Computed values

BiSb<sub>3</sub>SeTe<sub>5</sub> (Cm), neutral tellurium vacancy (VTe) (site 3 of 5), pure-element reservoirs, 30-atom supercell by PET-MAD-S 1.6+D3(BJ) (machine-learned potential) => E<sub>f</sub> 1.58 eV
Pt-Cu-Sn compound PtCuSn<sub>2</sub> (Pnnm), (010) surface plane, 3.6 Å thick by DFT (PBE) => mean density of states in a window of roughly ±0.2 eV centred on E<sub>F</sub> 0.444 states/eV per atom
Al<sub>2</sub>PSb (P-4m2), substitutional silicon on the aluminum site (SiAl), 1/16 substitution by PET-OMat-S (machine-learned potential) => ΔE<sub>sub</sub> 1.13 eV
rhenium boride (Re<sub>7</sub>B<sub>3</sub>) (P6<sub>3</sub>mc), neutral interstitial rhenium (Re<sub>i</sub>), B-rich limit, 40-atom supercell by PET-OMAD-S (machine-learned potential) => E<sub>f</sub> 8.19 eV
cobalt nickel silicide (CoNiSi<sub>4</sub>) (R-3m), neutral cobalt vacancy (VCo), pure-element reservoirs, 24-atom supercell by DFT-LDA (remark: doubtful: it includes the strain energy of another functional's geometry) => E<sub>f</sub> 3.10 eV
SnSSe (P3m1), free-standing 2D crystal, 1L by DFT-LDA => hole effective mass (harmonic mean over directions) 0.334 m_0
W-Mo compound W<sub>2</sub>Mo (P-3m1), (10-10) surface plane, 3.8 Å thick by DFT-LDA => surface formation energy 3.73 J m-2
magnesium zinc oxide (Mg<sub>3</sub>Zn<sub>2</sub>O<sub>5</sub>) (C2/m) by DFT (PBE) => minimum interatomic distance 2.115 Å
wurtzite zinc(II) oxide(10-10) slab (P6<sub>3</sub>mc), 11.4 Å thick by DFT (PBEsol) (remark: doubtful: it includes the strain energy of another functional's geometry) => surface formation energy 0.94 J m-2
Ti<sub>3</sub>GeO<sub>8</sub> (C2/m) by HSEsol => computed band gap 2.94 eV
Al<sub>2</sub>NP(11-20) slab (P3m1), 6.9 Å thick by HSE06 hybrid DFT => valence band maximum below the vacuum level 5.74 eV
hcp aluminum(10-10) slab (P6<sub>3</sub>/mmc), 9.8 Å thick by PW91 => work function φ 4.34 eV [expt.: Al (phase not stated): work function = 4.25 eV (average of many determinations)]
FeNbSe4 (P-6m2), neutral Fe vacancy, 24-atom cell by DFT (PBEsol) (remark: doubtful) => mean density of states in a window of roughly ±0.4 eV centred on E<sub>F</sub> 0.625 states/eV per atom
tetragonal γ-lithium metaaluminate, neutral interstitial aluminum (Al<sub>i</sub>), pure-element reservoirs, 32-atom supercell by DFT (PBE) (remark: doubtful: it includes the strain energy of another functional's geometry) => E<sub>f</sub> 5.77 eV
copper gallium aluminum oxide (Cu<sub>2</sub>GaAlO<sub>4</sub>) (P-3m1), neutral copper on the gallium site (CuGa), 32-atom supercell at -1.2% (0001) epitaxial strain by PBE+D3 => computed largest energy gap near the Fermi level 1.180 eV, computed occupied-unoccupied gap 0.000 eV [expt.: undoped CuAl0.5Ga0.5O2 (alloy, R-3m): band gap = 2.84 eV (optical absorption)]
W4Re (R-3m), (0001) surface, 13.6 Å film by DFT (PBEsol) => nearest-neighbor distance averaged over all atoms 2.617 Å, slab thickness d between the centres of the outermost atoms 12.19 Å, minimum interatomic distance 2.495 Å
Mg-Pb compound MgPb (Pmma) by SevenNet-0 (machine-learned potential) => cell volume per atom 26.6 A^3/atom
VP, (10-10) film, about 8 Å thick, with Se for the outermost P by WC (remark: doubtful) => net magnetization 0.00 Bohr magnetons per atom
thortveitite (scandium disilicate) (C2/m), (110) surface plane, 10.1 Å thick by DFT-LDA => nearest-neighbor distance averaged over all atoms 1.702 Å, slab thickness d between the centres of the outermost atoms 9.187 Å, minimum interatomic distance 1.611 Å
WC-type niobium mononitride(11-20) slab (P-6m2), 5.9 Å thick by DFT (PBE) => surface formation energy 2.83 J m-2
clinopyroxene magnesium metagermanate(001) slab, 10.2 Å thick by HSE06 hybrid DFT => computed band gap 4.18 eV [expt.: bulk MgGeO3 (Pbca): optical gap = 5.68 eV (polycrystal, 295 K, diffuse reflectance)]
NiSb<sub>2</sub>Te<sub>4</sub> (R-3m) by rev-vdW-DF2 => lattice parameter a 4.080 Å, unit-cell edge length c 40.17 Å, volumetric mass density 6.990 g/cc, nearest-neighbor distance averaged over all atoms 2.866 Å, average layer-to-layer distance 13.39 Å
magnesium zinc chloride (MgZnCl<sub>4</sub>) (C2/m) by PET-MAD-S 1.6+D3(BJ) (machine-learned potential) => formation energy from the elements -1.81 eV/atom
FeGe<sub>2</sub>TaO<sub>6</sub> (Fm-3m) by DFT (PBE) => volumetric mass density 6.892 g/cc, nearest-neighbor distance averaged over all atoms 2.062 Å, lattice parameter a 7.723 Å, average nearest-neighbor distance around Ge (CN = 12) 2.731 Å